InGa3N4 (No. 38)
functional: PET-OMAD-S+D3(BJ) (machine-learned potential)
average volume per atom: 12.2 Å^3/atom

tetragonal LaNbO4, under uniaxial strain of -1.5% in the [001] direction
functional: GGA-PBEsol
average volume per atom: 13.7 Å^3/atom
measured: unstrained LaNbO4 (C2/c): volume = 13.95 Å³/atom (diffraction)

Zr2VN3 (No. 12)
functional: SevenNet-0 (machine-learned potential)
average volume per atom: 11.2 Å^3/atom

Nb6NiGa (No. 200)
functional: HSE
average volume per atom: 16.5 Å^3/atom

Ga2Al2BAs5 (No. 160), (10-10) biaxial strain, ε = +0.5%
functional: r2SCAN50
average volume per atom: 20.6 Å^3/atom

MgHfO3 (Cmcm)
functional: GGA-PBEsol
average volume per atom: 11.0 Å^3/atom

LuScAl2O6 (R3)
functional: GGA-PBEsol
average volume per atom: 9.9 Å^3/atom

CaZrSe2 (No. 194)
functional: SevenNet-l3i5 (machine-learned potential)
average volume per atom: 23.0 Å^3/atom